| Compound | Space group | System | Theory | Remark | Result | expt. |
|---|---|---|---|---|---|---|
| SrCaHf₂O₆ | #148 | - | r²SCAN | - | density 6.83 g/cm³; energy above competing phases 60 meV/atom; cohesive energy 6.96 eV/atom | - |
| TiGeO4 | Pmma | - | r²SCAN+U | - | volume 11.0 Å³ per atom | - |
| ZrTiC2 | R-3m | - | r²SCAN | - | formation energy -0.93 eV per atom | - |
| KV2Mo2O8(AsO4) | P212121 | - | r²SCAN+rVV10 | - | largest atomic moment 1.41 μB; magnetisation 0.00 T; lead of parallel spins over the best other order -5 meV per magnetic atom | - |
| LiAlTa₂WO₁₀ | #113 | - | r²SCAN | - | mean surface energy of the equilibrium shape 0.60 J/m²; share of the equilibrium shape on its main form of face 58 %; flatness of the equilibrium shape 2.66; elongation of the equilibrium shape 1; sphericity of the equilibrium shape 0.76; formation energy of a 5 nm particle -2.802 eV per atom | - |
| Cs₂SnF₄ | #62 | - | r²SCAN | - | calculated band gap 2.67 eV | - |
| ZnGe₂S₃ | #38 | - | r²SCAN | - | density 3.80 g/cm³; cohesive energy 3.45 eV/atom | - |
| SrB₂C₂(201) slab | #127 | - | r²SCAN | - | surface energy 1.20 J/m² | - |
| SrGe2 | P-3m1 | - | r²SCAN+rVV10 | - | volume 25.0 Å³ per atom | volume 25.11 Å³/atom (diffraction) |
| AuInTe₂ | #166 | - | r²SCAN | - | volume 34.7 Å³ per atom | - |
| Mg3Ni2Ge | Fd-3m | - | r²SCAN | - | formation energy -0.30 eV per atom | - |
| ordered In₁.₅Al₀.₅O₃(010) slab | #33 | - | r²SCAN | - | surface energy 1.35 J/m² | - |
| Ga₂GeSiSe₂ | #166 | start: r²SCAN | GW (G₀W₀@r²SCAN) | - | calculated band gap 1.41 eV | - |
| C₄HB₃N₃ | #166 | - | r²SCAN+rVV10 | - | formation energy -0.77 eV per atom | - |
| Y₂HfN₃ | #194 | - | r²SCAN | the magnetic order is undecided | net magnetic moment 0.07 μB per atom | - |
| BAs₃N | #149 | - | HSE06 | - | calculated least direct gap 1.58 eV; calculated band gap with spin-orbit coupling 1.43 eV | - |
| Ba₃₁O₃₀(OH)Br | #1 | - | r²SCAN | - | mean linear thermal expansion at 300 K in the full quasi-harmonic approximation by r2SCAN 16.8 10⁻⁶/K; share of the positive part of the expansion at 300 K that modes with a negative Grüneisen parameter cancel, by r2SCAN 0.00 % | - |
| Rb₂CuAsSe₄(301) slab | #82 | - | r²SCAN | may be polar | surface energy 0.27 J/m² | - |
| Ta5CN4 | P63/mmc | - | r²SCAN | - | formation energy -1.18 eV per atom | - |
| TlMg₆AlSn₈(BO₃)₁₆ | #148 | - | r²SCAN | - | net magnetic moment 0.00 μB per atom | - |
| CaMnSi | P4/nmm | - | r²SCAN+rVV10 | - | formation energy -0.53 eV per atom | - |
| Os₂GeSi₂(110) slab | #60 | - | r²SCAN | may be polar | surface energy 1.91 J/m² | - |
| CuSbAs₂ | #122 | - | HSE06+D3 | - | volume 23.1 Å³ per atom | - |
| VO[BO₂(OH)₂] | #2 | - | r²SCAN+U+rVV10 | - | formation energy -1.92 eV per atom | - |
| chalcopyrite In₀.₅Ga₀.₅Sb(116) slab | - | - | r²SCAN+rVV10 | - | surface energy 0.68 J/m² | - |
| TlYSe2 | R-3m | - | HSE06 | - | calculated band gap 1.80 eV | - |
| Ta5C3N | Cm | - | r²SCAN | - | net magnetic moment 0.00 μB per atom | - |
| Ac₃Pb₄ | #63 | - | r²SCAN+rVV10 | - | bulk modulus 51 GPa | - |
| CsCeZnS₃ | #63 | - | r²SCAN | - | formation energy -1.76 eV per atom | - |
| Ba2TaNbO5N | P4/nmm | - | r²SCAN | - | net magnetic moment 0.00 μB per atom | - |
| Na₂Ta₇Nb₂C₉ | #139 | - | revTPSS | - | net magnetic moment 0.00 μB per atom | - |
| Rb₅Ba₄Ta₄O₁₆(010) slab | #65 | - | r²SCAN+rVV10 | - | work function 2.42 eV | - |